{"formula": "R-3m KLaO2(0001) on P-3m1 Ge2As2Te5(0001)", "xc": "r2SCAN+rVV10 with HSE06 band edges", "valence offset (film less substrate) [eV]": -0.295, "conduction offset (film less substrate) [eV]": 4.38}
{"formula": "cubic YMg(110)/orthorhombic La2TiO5(010) interface", "xc": "r2SCAN+rVV10", "shortest distance across [Å]": 2.17, "interface dipole [eV]": 2.04}
{"formula": "monoclinic Ta2O5(100)/rhombohedral InGaZnO4(11-20) interface", "xc": "r2SCAN+rVV10", "work of separation [J/m²]": 1.06, "shortest distance across [Å]": 1.98, "interface dipole [eV]": 1.21}
{"formula": "HfIr/a-SiO2 interface", "xc": "r2SCAN", "remark": "a learned potential made the glass", "effective work function [eV]": 4.01, "work function of the parted electrode [eV]": 3.62, "unrelaxed work of separation [J/m²]": 2.08}
{"formula": "orthorhombic SiS2(100)/hexagonal BeO(0001)A stack", "xc": "r2SCAN+rVV10 with HSE06 band edges", "valence offset (film less substrate) [eV]": 3.69, "conduction offset (film less substrate) [eV]": -2.03}
{"formula": "cubic TiRu(111)/hexagonal CdS(0001)B interface, coincidence cell 4", "xc": "r2SCAN+rVV10", "remark": "this method failed a lab check: work of separation", "work of separation [J/m²]": 3.03}
{"formula": "Pa-3 MgSe2(100) on F-43m GaN(100)", "xc": "r2SCAN+rVV10 with HSE06 band edges", "valence offset (film less substrate) [eV]": 1.67, "conduction offset (film less substrate) [eV]": 1.33}
{"formula": "P42/mnm TaO2(110) on P63mc CdS(11-20), fit 2", "xc": "r2SCAN+rVV10 with HSE06 band edges", "remark": "this method failed a lab check: a barrier's change between two metals on one substrate", "electron barrier [eV]": 0.384, "hole barrier [eV]": 1.81}
{"formula": "Pa-3 MgTe2(110) on R3m InSe(0001)", "xc": "r2SCAN+rVV10", "work of separation [J/m²]": 0.207, "shortest distance across [Å]": 3.15, "interface dipole [eV]": 0.108}
{"formula": "tetragonal Hf2Si(101)/rhombohedral RbSmS2(10-11) interface, coincidence cell 2", "xc": "r2SCAN+rVV10", "shortest distance across [Å]": 2.44, "interface dipole [eV]": 1.53}
{"formula": "rhombohedral La4Ti3O12(10-14)/orthorhombic Ta3N5(110) stack", "xc": "r2SCAN+rVV10 with HSE06 band edges", "valence offset (film less substrate) [eV]": -2.24, "conduction offset (film less substrate) [eV]": 0.0244}
{"formula": "corundum-structured Ga2O3(11−20)/Cu(111) interface", "xc": "r2SCAN+rVV10", "spacing [Å]": 1.80}
{"formula": "Sr on InAlAs2(110)", "xc": "r2SCAN with HSE06 band edges", "remark": "this method failed a lab check: a barrier's change between two contacts on one III–V crystal; this method failed a lab check: a barrier's change between two nitrides or other such compounds on Si or Ge", "electron barrier [eV]": 0.180, "hole barrier [eV]": 1.18}
{"formula": "D03 triiron silicide", "lab value": "ordered moment 2.2 μB (for Fe), saturation magnetisation 1.24 T", "xc": "r2SCAN", "largest atomic moment [μB]": 2.65, "magnetisation [T]": 1.718, "size of the spin polarisation at Fermi level [%]": 40, "lead of parallel spins over the best other order [meV per magnetic atom]": 80}
{"formula": "mullite-type Bi2Al4O9(100)/rutile CoF2(100) interface, coincidence cell 2", "xc": "r2SCAN+rVV10", "work of separation [J/m²]": 0.220, "shortest distance across [Å]": 2.85, "interface dipole [eV]": -0.300}
{"formula": "P42/m La2Pd2O5(110) on Fd-3m ZnAl2O4(111)", "xc": "r2SCAN+rVV10", "shortest distance across [Å]": 1.85}